Simulation summary

Within DFT-PBEsol, ZrNi2Cu (I4/mmm, #139) is found to have a density of electronic states g(E) within roughly 0.2 eV on either side of the Fermi level of 0.411 states/eV per atom, an avg. Fermi velocity vF of 4.453 10⁵ m/s, a shear modulus (VRH average) of 68.09 GPa, a VRH-averaged elastic modulus E of 180.9 GPa, a second-order elastic constant C11 of 234.4 GPa and a second-order elastic constant C12 of 149.8 GPa.
Within SevenNet-l3i5 (machine-learned potential), ScMn4P2 (P42/mnm, #136) is found to have a shear modulus (VRH average) of 64.23 GPa, a VRH-averaged elastic modulus E of 173.5 GPa, a second-order elastic constant C11 of 240.5 GPa, a second-order elastic constant C12 of 142.4 GPa, a second-order elastic constant C13 of 183.1 GPa and a second-order elastic constant C33 of 273.8 GPa.
Within vdW-DF2, a gallium atom occupying a cobalt lattice site (Ga_Co) (site 1 of 2) in Co3Se4O10Cl2 (C2/m, #12) (1 of 6 replaced) is found to have a largest atomic spin magnetic moment of 2.488 μB.
An indium atom occupying a hafnium lattice site (In_Hf) (4-fold site) in Hf3Ge2 (P4/mbm, #127) (1 of 18 replaced) was studied in hybrid DFT (HSE06), where its density of electronic states g(E) within roughly 0.4 eV on either side of the Fermi level equals 0.372 states/eV per atom.
Within vdW-DF2, the (10-10) surface of LuPtSn (P-62m) (12.8 Å film) is found to have a density of electronic states g(E) within roughly 0.2 eV on either side of the Fermi level of 0.567 states/eV per atom.
Within DFT (r2SCAN), Ge substituting for Ga in ZnGaNO (Pca21) (1 in 8) is found to have a calculated largest spacing between adjacent energy levels near the Fermi level of 1.648 eV and a calculated gap between the highest occupied and lowest unoccupied levels of 0.000 eV.
MgZn3O4 (Cmcm) was studied in PBEsol0, where its calculated largest spacing between adjacent energy levels near the Fermi level equals 3.812 eV and its calculated gap between the highest occupied and lowest unoccupied levels equals 3.812 eV. As measured, Mg0.25Zn0.75O (alloy, wurtzite, P63mc) has a band gap of 3.8 eV (film, 300 K, optical absorption).
A neutral vacant aluminum site (Va_Al) (site 2 of 3) in Ga3Al4BN8 (Cm, #8) (32-atom host supercell) was studied in DFT (LDA), where its net spin magnetization integrated over the cell equals 1.001 μB and its largest atomic spin magnetic moment equals 0.280 μB.